DFT results

## intermetallic Y<sub>3</sub>Au<sub>2</sub>Ag<sub>3</sub> (No. 189), uniaxial [11-20] strain of +3%
MS-PBEl results
density of states within about 0.2 eV of the Fermi energy: 0.541 states/eV per atom

## ordered CdS<sub>0.6</sub>Te<sub>0.4</sub> (No. 44), (010) in-plane biaxial strain of -0.75%
hybrid DFT (HSE06) results
average volume per atom: 28.8 Å³ per atom

## Ti4PbSiC2 (P-6m2)
r2SCAN+SOC results
density of states within about 0.2 eV of the Fermi energy: 0.397 states/eV per atom

## strontium molybdenum fluoride SrMoF<sub>6</sub> (No. 166)
rev-vdW-DF2 results
net spin moment: 0.25 Bohr magnetons per atom

## intermetallic IrPtAg<sub>2</sub>Al<sub>4</sub> (No. 99), uniaxial [100] strain of +3%
DFT (LDA) results
density of states within about 0.2 eV of the Fermi energy: 0.319 states/eV per atom

## titanium chromium arsenide TiCrAs<sub>2</sub> (No. 26)
r2SCAN+SOC results
net spin moment: 0.70 Bohr magnetons per atom

## Ga<sub>2</sub>AlN<sub>2</sub>As (No. 44)
LAK results
density of states within about 0.2 eV of the Fermi energy: 0.050 states/eV per atom

## intermetallic TaPt<sub>6</sub>Ga (No. 65)
DFT (r2SCAN) results
density of states within about 0.4 eV of the Fermi energy: 0.295 states/eV per atom
energy difference ΔE with respect to the P4/mmm ordered configuration: 24.15 meV atom⁻¹

## ordered Mg<sub>0.25</sub>Zn<sub>0.75</sub>S<sub>0.5</sub>Se<sub>0.5</sub> (No. 25), using the CdZn<sub>3</sub>S<sub>2</sub>Se<sub>2</sub> cell parameters
HSE12s results
computed electronic band gap: 2.88 eV

## Ba<sub>3</sub>RuSb<sub>2</sub>O<sub>6</sub> (No. 164)
SCAN results
computed electronic band gap: 0.00 eV

## manganese carbide Mn<sub>8</sub>C (No. 225)
DFT (r2SCAN) results
remark: doubtful
average volume per atom: 12.3 Å³ per atom

## strontium zinc gallium silicide Sr<sub>2</sub>Zn<sub>3</sub>Ga<sub>4</sub>Si (No. 115), (001) in-plane biaxial strain of +1.6%
DFT-PBEsol results
remark: doubtful
density of states within about 0.2 eV of the Fermi energy: 0.269 states/eV per atom
strain energy E<sub>s</sub>: 2.514 meV atom⁻¹

## WMoP2As2 (Cm)
DFT (r2SCAN) results
E<sub>f</sub>: -0.34 eV atom⁻¹

## MgSiCl<sub>6</sub> (No. 148)
DFT (LDA) results
computed smallest direct gap: 2.913 eV

## lead cadmium tin sulfide Pb<sub>2</sub>CdSn<sub>2</sub>S<sub>5</sub> (No. 166)
hybrid DFT (HSE06) results
average volume per atom: 24.5 Å³ per atom

## IrNi5 (C2/m), -0.8% uniaxial strain along [001]
PBEsol+DMFT results
largest long-lived d-shell local moment in the paramagnetic state: 0.255 Bohr magnetons
largest instantaneous d-shell moment m<sub>inst</sub>: 1.056 Bohr magnetons
effective mass enhancement: 1.669

## intermetallic Au<sub>4</sub>AgPd (No. 12)
PET-MAD-S 1.6 (machine-learned potential) results
arithmetic mean of the Voigt and Reuss shear moduli: 26.92 GPa
Young's modulus (Voigt–Reuss–Hill average): 74.97 GPa
Poisson's ratio (Voigt–Reuss–Hill average): 0.393
polycrystalline longitudinal sound velocity: 3.077 km s⁻¹
polycrystalline transverse sound velocity: 1.294 km s⁻¹
elastic-constant Debye temperature T<sub>D</sub>: 168.6 K

## intermetallic TiAl<sub>2</sub> (No. 65)
EAM (force field) results
average volume per atom: 17.1 Å³ per atom
experimental value: volume 16.09 Å³/atom (diffraction)

## ordered Zn<sub>0.5</sub>Cd<sub>0.5</sub>S<sub>0.25</sub>Se<sub>0.5</sub>Te<sub>0.25</sub> (No. 38)
DFT (r2SCAN) results
E<sub>onset</sub> (α = 10 μm⁻¹): 2.888 eV
R at 589 nm: 22.29 %
n at 589 nm: 2.780
k (589 nm): 0.149
n at 193 nm: 1.935
k (193 nm): 1.877

## intermetallic Sc<sub>2</sub>OsAg (No. 123)
SevenNet-0 (machine-learned potential) results
arithmetic mean of the Voigt and Reuss shear moduli: 21.30 GPa
Young's modulus (Voigt–Reuss–Hill average): 59.79 GPa
elastic constant C<sub>11</sub>: 150.4 GPa
elastic constant C<sub>12</sub>: 87.17 GPa
elastic constant C<sub>13</sub>: 86.47 GPa
elastic constant C<sub>33</sub>: 118.9 GPa

## CSe2 (Pa-3)
TASK results
computed electronic band gap: 3.54 eV

## intermetallic TiRuRhTl (No. 216)
LDA (VWN) results
density of states within about 0.2 eV of the Fermi energy: 0.200 states/eV per atom
average electron speed at the Fermi level: 3.370 10⁵ m/s

## barium iridium copper oxide Ba<sub>2</sub>IrCuO<sub>6</sub> (No. 225)
MS0 results
density of states within about 0.2 eV of the Fermi energy: 1.298 states/eV per atom

## Ba<sub>2</sub>SrScTi<sub>2</sub>O<sub>9</sub> (No. 164)
DFT (r2SCAN) results
average volume per atom: 13.1 Å³ per atom